Computed values

Q: What does MGGAC give for YLuSi2O7 [C2]?
A: The theoretical E_g^dir is 5.648 eV.

Task: estimate the DFT (PBEsol) result for C1 S1 Sc1 Y1 [P6̄m2, No. 187].
Answer: B_0 122 GPa

Task: estimate the HSEsol result for Cr1 Cu1 Te4 [P2/m, No. 10] (-1.5% (100) biaxial strain).
Answer: theoretical band gap E_g 0.00 eV

Task: estimate the HSE06 hybrid DFT result for Ag2 La1 Se4 Y1 [P2/m, No. 10] (keeping the Na₂LaYSe₄ lattice).
Answer: theoretical E_g^dir 2.788 eV

Q: What does r2SCAN+rVV10 give for ferroelectric lithium niobate [R3c, No. 161] (+1% (0001) biaxial strain)?
A: The volume per atom is 10.6 Å^3/atom.
In experiments on unstrained LiNbO3 (R3c), the volume is 10.62 Å³/atom (diffraction).

Q: What does GAM give for Au1 Cu3 Sc1 Sn1 [R3m, No. 160] (remark: doubtful: it relaxed to a cell whose proportions differ from the given one's by over 8%)?
A: The formation enthalpy is -0.20 eV/atom.

Task: estimate the DFT (PBEsol) result for AgInGa4Te4Se4 [P-42m].
Answer: C33 40.23 GPa, C44 17.20 GPa, largest normal-mode wavenumber at the simulation cell's Brillouin-zone center 252.1 cm⁻¹, Poisson's ratio ν_H in the Hill approximation 0.295, longitudinal wave velocity of the polycrystalline aggregate 3.187 km/s and speed of sound (shear waves, polycrystal) 1.717 km/s

Q: What does r2SCAN meta-GGA give for C2 Cr1 Ti1 [R3m, No. 160] (keeping the TiMoC₂ lattice) (remark: without LO-TO splitting)?
A: The ω_max(Γ) is 606 cm⁻¹.

Q: What does MACE-MPA-0 (machine-learned potential) give for Li1 Ta2 [P2₁/m, No. 11]?
A: The volume per atom is 17.6 Å^3/atom.

Q: What does DSH give for Ag2 Ni1 O4 Pt1 [P2/m, No. 10] (uniaxially strained by -3% along [010])?
A: The theoretical E_g^dir is 2.604 eV.

Q: What does DFT (PBEsol) give for Ca1 Mg2 Sb2 [P3̄m1, No. 164] (+2% (0001) biaxial strain)?
A: The theoretical E_g^dir is 0.964 eV.

Task: estimate the rVV10 result for InSeH [P-1] (remark: without LO-TO splitting).
Answer: ω_max(Γ) 4171 cm⁻¹

Q: What does DFT-LDA give for BeGeN2 [I-42d] (+1.6% biaxial strain in the (100) plane)?
A: The theoretical E_g^dir is 3.126 eV.
Measurements on unstrained BeGeN2 (Pmc21) find a band gap of 4.9 eV (powder, diffuse reflectance).

Q: What does r2SCAN+D3(BJ) give for Mo2W2Se7S [Cm] (-1% uniaxial strain along [001])?
A: The volume per atom is 20.1 Å^3/atom.

Q: What does HSE06 hybrid DFT give for Li2YAlSe2S2 [C2]?
A: The calculated density is 3.058 g/cm^3, the average nearest-neighbor distance ⟨d_NN⟩ is 2.385 angstrom, the b-axis length is 5.830 angstrom, the lattice parameter c is 5.849 angstrom, the conventional unit-cell parameter β is 116.4 degrees and the average distance from the Y site to its 4 nearest neighbors is 2.681 angstrom.

Task: estimate the r2SCAN meta-GGA result for La2 Pt1 Se1 [P4/mmm, No. 123].
Answer: unit-cell parameter a 4.298 angstrom, lattice parameter c 6.122 angstrom, calculated density 8.102 g/cm^3 and average nearest-neighbor distance ⟨d_NN⟩ 3.039 angstrom